Simulation summary

1. FeB-type TiSi (Pnma), +1% uniaxial strain along [001]: PBEsol density of states within about 0.2 eV of the Fermi level 0.322 states/eV per atom
2. spinel zinc gallium oxide (No. 227): PBEsol bulk modulus 187 GPa; vs expt.: bulk modulus = 233 GPa (spinel)
3. orthorhombic P$_2$S$_6$Ti (No. 43): PBEsol volume 25.8 Å³/atom; vs expt.: volume = 24.13 Å³/atom (diffraction)
4. tetragonal BST 50/50 (No. 123), +1.5% axial strain along [001] at fixed cross-section: rigid-ion Morse (force field) lowest optical phonon at the zone centre (negative if imaginary) 114.2 cm⁻¹
5. tetragonal Ca$_2$Sb (No. 139), cell parameters taken from La$_2$Sb: r²SCAN bulk modulus 26 GPa
6. monoclinic Li$_6$MoO$_8$Si (No. 6): PET-OMAD-S (machine-learned potential) shear modulus (Hill average) 36.28 GPa, Young's modulus (Hill average) 91.41 GPa, Poisson's ratio (Hill average) 0.260, longitudinal speed of sound in a polycrystal 6.207 km/s, transverse speed of sound in a polycrystal 3.536 km/s, elastic Debye temperature 534.3 K
7. CSi2 (P3m1): rev-vdW-DF2 density of states within about 0.4 eV of the Fermi level 0.203 states/eV per atom
8. trigonal CdSe$_2$Zn (No. 156), -3% axial strain along [1$\bar{1}$00] at fixed cross-section: HSE06@PBE calculated smallest direct gap 1.620 eV; vs expt.: unstrained CdSe2Zn (alloy, F-43m): band gap = 2.1 eV (experimental value quoted from Adachi's 2009 compilation)
9. beta-trigermanium tetranitride (No. 176), initial symmetry P63/m: PBEsol energy relative to the I-43d structure -48.60 meV/atom
10. tetragonal BaCaHf$_2$O$_6$ (No. 121): SevenNet-0 (machine-learned potential) (remark: without LO-TO splitting) highest zone-center phonon frequency 781 cm-1
11. vacancy-ordered double perovskite dicesium tin hexaiodide, +1.5% (001) biaxial strain, out-of-plane dimension fixed: PBEsol energy relative to the unstrained cell 1.344 meV/atom, mean in-plane stress, positive in tension 0.319 GPa
12. tetragonal Al$_2$LaLuO$_6$ (No. 121): PBE formation energy -3.21 eV/atom
13. La2NiZnS6 (R-3): PBE volume 20.0 Å³/atom
14. S$_4$Se$_2$W$_3$, sheet: PBEsol (remark: doubtful) electron affinity 3.40 eV
15. trigonal B$_2$NP (No. 156): PBEsol volume 8.7 Å³/atom
16. orthorhombic HfO$_6$Pb$_2$Zr (No. 38): PBEsol calculated band gap 2.55 eV